Calculations on CdHg3S4 (space group P-43m, cubic) with PET-MAD-S 1.6 (machine-learned potential) yield an energy of formation of -0.38 eV/atom.
With DFT-r2SCAN, we obtain for fergusonite yttrium tantalate (space group C2/c, monoclinic) (uniaxial strain ∥ [100]: +3%) a volume of 12.4 Å³/atom. When unstrained YTaO4 (P2/c) is measured, the volume is 12.25 Å³/atom (diffraction).
Calculations on Na2MoOBr5 (space group I4mm) with DFT-r2SCAN (remark: not the ground state; doubtful: it relaxed to a cell whose proportions differ from the given one's by over 8%; without LO-TO splitting) yield a top optical phonon of 988 cm-1.
With PET-OMAD-S (machine-learned potential), we obtain for LaY2InN (space group P4/mmm) (remark: doubtful: the cell and its end members may not have kept one structure) an energy of mixing from La3InN and Y3InN in the Pm-3m structure of 64.34 meV/atom.
With BEEF-vdW, we obtain for NiIn2 (space group P4/mmm, tetragonal) an energy of formation of -0.04 eV/atom.
Calculations on magnesium orthosilicate (space group Cmc2_1, orthorhombic) (biaxially strained by +2.4% in the (001) plane, cell otherwise fixed) with DFT-r2SCAN yield an energy relative to the unstrained cell of 12.62 meV/atom and a mean in-plane stress, positive in tension of 8.823 GPa.
Calculations on CaLaCd2Si2 (space group Imm2, orthorhombic) with DFT-r2SCAN yield a density of 5.204 g/cm³, a mean distance to the nearest neighbour of 2.815 Å, a lattice constant a of 4.477 Å, a lattice constant b of 16.97 Å, a lattice constant c of 7.728 Å and a mean distance from La to its 12 nearest neighbours of 3.345 Å.
With DFT-PBEsol, we obtain for Hf2WSi6 (space group C222) a volume of 14.8 Å³/atom.
Calculations on Mn3HgTe4 (space group Pm) with DFT-r2SCAN (remark: not the ground state) yield a largest spin moment on one atom of 4.623 μB.
Calculations on LaScGe2 (space group Amm2, orthorhombic) with MACE-MPA-0 (machine-learned potential) yield a bulk modulus of 70 GPa.
With r2SCAN+rVV10, we obtain for Zn5S3SeTe (space group R3m, rhombohedral) a theoretical smallest direct gap of 0.708 eV.
Calculations on strontium disulfide (space group Immm, orthorhombic) with WC yield a volume of 25.9 Å³/atom.